Calculated properties

With GGA-PBE, we obtain for A15 Zr3Au in Pm-3n a volume of 21 Å³ per atom. Experiment gives it a volume of 20.64 Å³/atom (diffraction).